{"compound": "LaYAl2O6", "space_group": "I-42m", "system": "uniaxial strain ∥ [100]: +1.6%, transverse dimensions constant", "method": "hybrid DFT (HSE06)", "theoretical min. direct gap [eV]": 5.206}
{"compound": "orthorhombic tridymite (SiO2)", "space_group": "C2221", "system": "-1% isotropic strain within the (001) plane", "observed": "unstrained SiO2 (C2221): volume = 15.08 Å³/atom (diffraction)", "method": "non-SCC DFTB (tight binding)", "volume [Å^3/atom]": 13.6}
{"compound": "YOI", "space_group": "P4/nmm", "system": "on the lattice of LaOI", "method": "DFT (LDA)", "theoretical band gap [eV]": 3.12}
{"compound": "YAlO3", "space_group": "Imma", "observed": "YAlO3 (Pnma): bulk modulus = 192 GPa", "method": "DFT (r2SCAN)", "bulk modulus B0 [GPa]": 207}
{"compound": "Fe2P-type BaI2", "observed": "BaI2 (Pnma): volume = 42.18 Å³/atom (diffraction)", "method": "r²SCAN+D3(BJ)", "volume [Å^3/atom]": 42.1}
{"compound": "CuBiH4", "space_group": "Cmmm", "system": "at p = 2 GPa", "method": "PBE+D3(BJ)", "cell length a [Å]": 6.129, "cell parameter along the b axis [Å]": 6.760, "unit-cell parameter c [Å]": 3.063, "density [g cm⁻³]": 7.238, "mean nearest-neighbor separation [Å]": 1.759, "shortest H–X distance (X in the first shell) [Å]": 1.611}
{"compound": "ordered PbSe0.25Te0.75", "space_group": "R-3m", "system": "-2.4% isotropic strain within the (0001) plane", "method": "GFN1-xTB (tight binding)", "volume [Å^3/atom]": 28.6}
{"compound": "ordered Sn0.5Ge0.5Se", "space_group": "P4mm", "method": "rev-vdW-DF2", "density [g cm⁻³]": 5.604, "mean nearest-neighbor separation [Å]": 2.759, "cell length a [Å]": 5.018, "unit-cell parameter c [Å]": 4.110, "average nearest-neighbor distance at the 4-coordinate Se site [Å]": 2.800}
{"compound": "Sc2AlN3", "space_group": "Immm", "system": "-3% biaxial strain in the (001) plane", "method": "DFT (PBEsol)", "remark": "doubtful: the gap is so narrow that the bands may be crossed or inverted", "theoretical band gap [eV]": 0.12}
{"compound": "Cu2Cd3P10", "space_group": "R3m", "system": "+1% uniaxial strain along [1-100], other dimensions held", "method": "PET-OMat-S (machine-learned potential)", "strain energy [meV/atom]": 0.882, "σ_uniaxial (tensile > 0) [GPa]": 1.394}
{"compound": "V", "space_group": "Im-3m", "observed": "plasma energy = 5.29 eV (from infrared Drude fit, optical)", "method": "DFT (PBEsol)", "electronic density of states near the Fermi level (within about 0.2 eV) [states/eV per atom]": 1.789, "mean carrier speed at the Fermi energy [10⁵ m/s]": 3.901, "direction-averaged ωp [eV]": 8.070, "ρ × λ (directional average) [10⁻¹⁶ Ω m²]": 3.497}
{"compound": "MgZnSn2O6", "space_group": "R3", "system": "(0001)-plane biaxial strain: +2.4%, cell clamped out of plane", "method": "HSE06@PBE", "theoretical band gap [eV]": 3.39}